Simulation summary

compound  space group  case  functional  remark  mean atomic volume [Å^3/atom]  lab value
tetragonal CdCu₂GeSe₄  -  -  MACE-MPA-0 (machine-learned potential)  -  24  -
cubic ClFH₈N₂  F-43m, #216  pressure: 5 GPa  MS2  -  7  -
cubic MoNi₇  Fm-3m, #225  -  r²SCAN  doubtful  11  -
1T-PdSe₂  -  -  revTPSS  -  20  PdSe2 (Pbca): volume 21.20 Å³/atom (diffraction)
Au4MnTe4  I-42m  -  PBEsol  -  27  -
tetragonal scheelite BiO₄V  -  -3% uniaxial strain parallel to [001]  PET-OMAD-S (machine-learned potential)  -  12  unstrained BiO4V (Pbcn): volume 13.44 Å³/atom (diffraction)
HgCd2SSe2  Imm2  -  HISS+SOC  -  27  -
trigonal Al₃CN₃Nb  P3m1, #156  -  PET-OMat-S (machine-learned potential)  -  10  -
tetragonal Ge₃HfLa₂Rh₄  P-4m2, #115  biaxially strained by -2% in the (100) plane  MACE-MPA-0 (machine-learned potential)  -  19  -
hexagonal Ge₆Pd₆Ti  P6/mmm, #191  -  PBEsol  -  16  -
orthorhombic FeNb₈  Fmmm, #69  pressure: 2 GPa  MEAM (force field)  -  17  -
monoclinic Au₃Zn₈  C2/m, #12  -  HSE06  -  15  -
orthorhombic ordered Ge₀.₅Sn₀.₂₅Si₀.₂₅O₂  Imm2, #44  -  SevenNet-0+D3(BJ) (machine-learned potential)  -  10  -
cubic CW  Fm-3m, #225  -  SevenNet-l3i5 (machine-learned potential)  -  11  CW (P-6m2): volume 10.38 Å³/atom (300 K, diffraction)
tetragonal InNbRuSc  P4mm, #99  +0.8% uniaxial strain parallel to [100]  PET-OMat-S (machine-learned potential)  -  19  -
tetragonal Co₃Ir₂  I4/mmm, #139  -  PBEsol  -  12  -
hexagonal Ag₅Mg  P-62m, #189  -  EAM (force field)  -  18  -
monoclinic Ge₂O₆SnZr  Pm, #6  -  PBEsol  -  14  -
orthorhombic ordered Hf₁.₅Ti₀.₅N  Amm2, #38  biaxially strained by +1% in the (001) plane  PBEsol  -  14  -
alpha-Hf  -  -  PBEsol  -  22  volume 22.35 Å³/atom (diffraction)
orthorhombic Si₂W  Pnma, #62  biaxially strained by +1.6% in the (001) plane  LDA  -  14  unstrained Si2W (I4/mmm): volume 13.48 Å³/atom (diffraction)
spinel Ga₂O₄Zn  Fd-3m, #227  -  MACE-MPA-0 (machine-learned potential)  -  11  -
monoclinic CaMg₅Se₆  C2/m, #12  biaxially strained by +1.6% in the (100) plane  PBEsol  -  22  -
monoclinic BCl₅GeH₃NSi  P2₁/m, #11  pressure: 1 GPa  r2SCAN+D3(BJ)  -  18  -
tetragonal AgAl₄Co₂Ru  I4/mmm, #139  -  BLYP  -  14  -
trigonal AlBN₂  P3m1, #156  biaxially strained by -0.75% in the (0001) plane  LDA  -  8  -
CsHBr2  I4/mcm  -  WC  -  33  -
orthorhombic In₂SSe₂  Immm, #71  -  WC  -  25  -
monoclinic ordered Sn₀.₇₅Si₀.₂₅SSe  P2/m, #10  -  rev-vdW-DF2  -  24  -
Mo3Se4Te2  P3m1  at 4 GPa  CHGNet 0.3.0+D3(BJ) (machine-learned potential)  -  20  -
Sn3Cd3Se5Te  P4mm  -  r²SCAN  -  26  -
hexagonal CdMnNi₆  P-6m2, #187  -  r²SCAN  -  12  -